First-principles data

[LDA] GaAl2N3 (space group I4/mmm), -0.8% (001) biaxial strain: theoretical band gap = 2.48 eV [lab value: GaAl2N3 (alloy, P63mc): band gap = 4.87 eV (film, optical transmittance and reflectance)]
[r²SCAN] FrAu2CuSe2 (space group C2/m), cell parameters taken from FrAu2CuS2: lowest optical phonon at the zone centre (negative if imaginary) = 39.80 cm⁻¹, mean electronic relative permittivity = 5.706, long-wavelength refractive index (mean over directions) = 2.389
[r²SCAN] Cu3S2 (space group R32), cell parameters taken from Pd3S2: mean distance to the nearest neighbour = 2.396 Å, mean distance from the Cu site to its 8 nearest neighbours = 2.620 Å
[HSE12] LuZnPO (space group R-3m): theoretical band gap = 2.03 eV